{"compound": "ordered PbS₀.₂Se₀.₂Te₀.₆", "space_group": "R3m", "method": "LAK", "calculated bandgap [eV]": 0.87}
{"compound": "HfS₂ (hafnium disulfide)", "space_group": "Fd3̄m", "method": "rVV10", "softest optical mode frequency at q = 0 (negative if unstable) [cm^-1]": 45.56, "average lattice thermal conductivity at 300 K [W/(m·K)]": 3.979, "isotropic average of the lattice thermal conductivity tensor at 300 K in the absence of isotopic disorder [W/(m·K)]": 3.991}
{"compound": "In₃BN₂P₂", "space_group": "P3m1", "method": "hybrid DFT (HSE06)", "cell volume per atom [Å3/atom]": 16.9}
{"compound": "MgZn3Te4", "space_group": "P-43m", "system": "+3% biaxial strain in the (110) plane", "method": "evGW0@r²SCAN", "calculated bandgap [eV]": 2.27, "experiment": "unstrained MgZn3Te4 (alloy, F-43m): band gap 2.4 eV (UV-vis-NIR transmittance)"}
{"compound": "MoVC₂", "space_group": "P6₃/mmc", "method": "DFT (LDA)", "enthalpy of formation [eV/atom]": -0.23}
{"compound": "RbCO₃", "space_group": "R3̄c", "system": "-1.2% biaxial strain in the (11-20) plane", "method": "DFT (r2SCAN)", "E(ε) − E(0) [meV/atom]": 0.363, "average in-plane stress (σxx + σyy)/2 (tensile > 0) [GPa]": -0.254}
{"compound": "Ce2O2Se", "space_group": "P-3m1", "method": "hybrid DFT (HSE06)", "cell volume per atom [Å3/atom]": 19.9}
{"compound": "In2GaAl2P5", "space_group": "I-4m2", "method": "DFT (r2SCAN)", "orientationally averaged effective hole mass (harmonic average) [m0]": 0.279, "polycrystalline shear modulus in the Voigt-Reuss-Hill approximation [GPa]": 44.58, "polycrystalline Young's modulus (Hill) [GPa]": 112.8, "single-crystal elastic constant C11 [GPa]": 149.2, "single-crystal elastic constant C12 [GPa]": 31.62}